In5As4Sb (I-4) by PET-OMat-S (machine-learned potential) (remark: without LO-TO splitting) -> maximum zone-center phonon frequency (no LO-TO splitting) 205 1/cm
CdHg2Zn2Se5 (R3m), +2.4% biaxial strain in the (0001) plane by MS-PBEl -> strain-induced change in total energy 8.279 meV/atom, avg. in-plane stress (+ = tension) 2.007 GPa
Ta8MnMo (P-1, No. 2), under an applied pressure of 5 GPa by r²SCAN (remark: without LO-TO splitting) -> maximum zone-center phonon frequency (no LO-TO splitting) 255 1/cm
AgPbSb (F-43m, No. 216) by HSE06 (remark: doubtful: it includes the strain energy of another functional's geometry) -> ΔE_f 0.0 eV per atom
Cs2SrMg2S4 (C2/m, No. 12), (001) biaxial strain, ε = +1.6% by MACE-MPA-0+D3(BJ) (machine-learned potential) (remark: without LO-TO splitting) -> maximum zone-center phonon frequency (no LO-TO splitting) 350 1/cm
Zn5S4Se (R3m, No. 160) by HSE06 (remark: without LO-TO splitting) -> maximum zone-center phonon frequency (no LO-TO splitting) 338 1/cm
Mo2CGe (R3m, No. 160) by SevenNet-0 (machine-learned potential) -> B_0 182 GPa
Li2SiSSe2 (Imm2), on the lattice of Li2GeSSe2 by LC-ωPBE (remark: without LO-TO splitting) -> maximum zone-center phonon frequency (no LO-TO splitting) 519 1/cm
MoCuZn2 (P4/mmm, No. 123) by r²SCAN (remark: doubtful: the k-mesh, or the interpolation on it, may be too coarse) -> ρ(300 K) 9 uOhm cm
CaZnCN (P4/nmm, No. 129) by vdW-DF3-opt2 -> volume per atom 12 A^3/atom
Al3Ge (Pm-3m) by vdW-DF2 -> B_0 43 GPa
V2Co3Al (P4/mmm) by PBEsol -> magnetization M 0.6 μB per atom
InAlP2 (P3m1, No. 156), under an applied pressure of 1 GPa by DD-r2SCANH -> calculated lowest direct band-gap energy E_dir 2.667 eV; vs expt.: In0.5Al0.5P (zincblende random alloy, F-43m): smallest direct gap 2.6 eV (film, low-temperature optical absorption)
AgAs3O6 (P2/m, No. 10) by MS-B86bl -> volume per atom 14 A^3/atom
Si4GeSn3 (Pmm2, No. 25) by PBEsol -> frequency of the lowest Γ-point optical mode (negative values denote imaginary frequencies) 61.13 1/cm
spinel dizinc stannate (Fd-3m, No. 227) by PBEsol+U+SOC -> volume per atom 12 A^3/atom
NaLa2CsTe4 (P2/m, No. 10) by PBEsol -> v_t (polycrystal) 1.626 km s⁻¹, Debye temperature from elastic constants 159.5 K
ZrMo2SiC4 (P3m1), +0.5% biaxial strain in the (10-10) plane by PBEsol (remark: without LO-TO splitting) -> maximum zone-center phonon frequency (no LO-TO splitting) 745 1/cm
CdPb3Sn2S6 (Pm), at 3 GPa by PET-OMat-S (machine-learned potential) -> volume per atom 24 A^3/atom
Ag2SiS3 (Cmc21) by r²SCAN -> ΔE_f -0.5 eV per atom
A15 V3Sn (Pm-3n, No. 223), (001) biaxial strain, ε = +1% by r²SCAN -> frequency of the lowest Γ-point optical mode (negative values denote imaginary frequencies) 89.09 1/cm
GaAl3N4 (P-4m2), -2.4% biaxial strain in the (001) plane by rSCAN -> strain-induced change in total energy 11.62 meV/atom, avg. in-plane stress (+ = tension) -7.687 GPa
rocksaline MgMoN2, (10-10) biaxial strain, ε = +4.5% by DD-r2SCANH -> calculated energy band gap 1.3 eV
SrCuBiS3 (Cmcm, No. 63) by MACE-MPA-0 (machine-learned potential) -> ΔE_f -0.9 eV per atom
YTiSi (P4/nmm, No. 129) by PBEsol -> ΔE_f -0.7 eV per atom
MnPd5 (P-62m), +6.75% shear strain between [1-100] and [11-20] by TM (remark: not the ground state) -> magnetization M 0.8 μB per atom
SnPtSe4 (Imma, No. 74) by PBEsol -> B_0 36 GPa
ZrIrP (F-43m) by LDA -> effective mass of electrons 0.24 mₑ
RbSnP (R3m, No. 160) by HSE06 -> volume per atom 31 A^3/atom
Sc2ZrIn (P4/mmm, No. 123), (001) biaxial strain, ε = +1% by mBEEF -> electronic DOS in a window of about ±0.2 eV centered on the Fermi energy 0.867 states/eV per atom, average Fermi velocity 3.228 10⁵ m/s, strain-induced change in total energy 0.826 meV/atom, avg. in-plane stress (+ = tension) 0.730 GPa
AgZn2GaSe4 (I-42m, No. 121), -1.2% [110] uniaxial strain by HSE06 -> frequency of the lowest Γ-point optical mode (negative values denote imaginary frequencies) 48.57 1/cm
YPdP (P63/mmc, No. 194), (0001) biaxial strain, ε = +2% by PET-OMat-S (machine-learned potential) -> volume per atom 19 A^3/atom